DFT results

* monoclinic Ag2Y2Se3S [Cm, monoclinic], external pressure of 8 GPa: r2SCAN (remark: without LO-TO splitting) highest phonon wavenumber at q = 0 (without LO–TO splitting) 310 cm-1
* orthorhombic Pb2BaO3 [Immm, orthorhombic]: AM05 (remark: without LO-TO splitting) highest phonon wavenumber at q = 0 (without LO–TO splitting) 313 cm-1
* monoclinic In2TeS4 [C2/m, monoclinic], -2.25% (001) biaxial strain, out-of-plane dimension fixed: LDA (remark: without LO-TO splitting) highest phonon wavenumber at q = 0 (without LO–TO splitting) 355 cm-1
* triclinic Al2BaSiSe6 [P1, triclinic], (010) plane strained biaxially by +2.4%: HSE06 (remark: without LO-TO splitting) highest phonon wavenumber at q = 0 (without LO–TO splitting) 445 cm-1
* Ag2SiSe3 [P21/c]: r2SCAN (remark: without LO-TO splitting) highest phonon wavenumber at q = 0 (without LO–TO splitting) 461 cm-1
* vacancy-ordered double perovskite rubidium hexachlorostannate, uniaxial [001] strain of +2%, laterally clamped: r²SCAN+D3(BJ) (remark: without LO-TO splitting) highest phonon wavenumber at q = 0 (without LO–TO splitting) 311 cm-1 [experimental value: Rb2SnCl6 (Fm-3m): highest zone-centre phonon = 318 cm⁻¹ (at room temperature, by Raman spectroscopy, on small crystals)]
* monoclinic PbSi4C3Ge2 [Cm, monoclinic]: PBEsol (remark: without LO-TO splitting) highest phonon wavenumber at q = 0 (without LO–TO splitting) 830 cm-1
* ZrB [Cmcm]: PBEsol (remark: without LO-TO splitting) highest phonon wavenumber at q = 0 (without LO–TO splitting) 645 cm-1
* orthorhombic PtPd2MnO6 [Cmmm, orthorhombic]: PET-OMat-S (machine-learned potential) (remark: without LO-TO splitting) highest phonon wavenumber at q = 0 (without LO–TO splitting) 680 cm-1
* rhombohedral GaCdSbTe [R3m, rhombohedral], (0001) plane strained biaxially by +2.25%: LDA (remark: without LO-TO splitting) highest phonon wavenumber at q = 0 (without LO–TO splitting) 198 cm-1
* orthorhombic AlIn3P3As [Amm2, orthorhombic], (010) plane strained biaxially by -1.2%: r²SCAN+D3(BJ)-ATM (remark: without LO-TO splitting) highest phonon wavenumber at q = 0 (without LO–TO splitting) 410 cm-1
* orthorhombic Ni5Mo [Cmmm, orthorhombic], external pressure of 8 GPa: r2SCAN (remark: without LO-TO splitting) highest phonon wavenumber at q = 0 (without LO–TO splitting) 291 cm-1
* beta-hafnium molybdate, +3% [100] uniaxial strain: PBEsol (remark: without LO-TO splitting) highest phonon wavenumber at q = 0 (without LO–TO splitting) 994 cm-1
* monoclinic HgCdMg2Te4 [Pm, monoclinic]: SevenNet-0 (machine-learned potential) (remark: without LO-TO splitting) highest phonon wavenumber at q = 0 (without LO–TO splitting) 235 cm-1
* monoclinic lithium hexafluoroniobate [C2/m, monoclinic]: PBEsol (remark: without LO-TO splitting) highest phonon wavenumber at q = 0 (without LO–TO splitting) 682 cm-1
* orthorhombic Pt2Ta [Immm, orthorhombic], [100]–[010] shear strain: +1.2%: r2SCAN (remark: without LO-TO splitting) highest phonon wavenumber at q = 0 (without LO–TO splitting) 172 cm-1
* orthorhombic VAl3Fe6Si2 [Cmmm, orthorhombic], +0.8% [001] uniaxial strain: PET-OMat-S (machine-learned potential) (remark: without LO-TO splitting) highest phonon wavenumber at q = 0 (without LO–TO splitting) 381 cm-1
* hexagonal Sc2AsTe [P63/mmc, hexagonal], (0001) plane strained biaxially by -1%: PET-OMat-S (machine-learned potential) (remark: without LO-TO splitting) highest phonon wavenumber at q = 0 (without LO–TO splitting) 249 cm-1
* monoclinic ZnCd2MgSe4 [Pm, monoclinic], external pressure of 0.5 GPa: r2SCAN (remark: without LO-TO splitting) highest phonon wavenumber at q = 0 (without LO–TO splitting) 282 cm-1
* orthorhombic tetraphosphorus triselenide [Pnma, orthorhombic]: PET-OMat-S+D3(BJ) (machine-learned potential) (remark: without LO-TO splitting) highest phonon wavenumber at q = 0 (without LO–TO splitting) 483 cm-1
* Fr2ZnF4 [I4/mmm]: PET-MAD-S 1.6 (machine-learned potential) (remark: without LO-TO splitting) highest phonon wavenumber at q = 0 (without LO–TO splitting) 409 cm-1
* tetragonal ordered Ta1.5Nb0.5Cr [P4/mmm, tetragonal]: HISS (remark: doubtful: the k-mesh, or the interpolation on it, may be too coarse; without LO-TO splitting) highest phonon wavenumber at q = 0 (without LO–TO splitting) 319 cm-1
* tetragonal SnGaMg2 [I4/mmm, tetragonal]: PBEsol (remark: without LO-TO splitting) highest phonon wavenumber at q = 0 (without LO–TO splitting) 220 cm-1
* rhombohedral Mo2SSeTe2 [R3m, rhombohedral], (0001) plane strained biaxially by +2.4%: rVV10 (remark: without LO-TO splitting) highest phonon wavenumber at q = 0 (without LO–TO splitting) 372 cm-1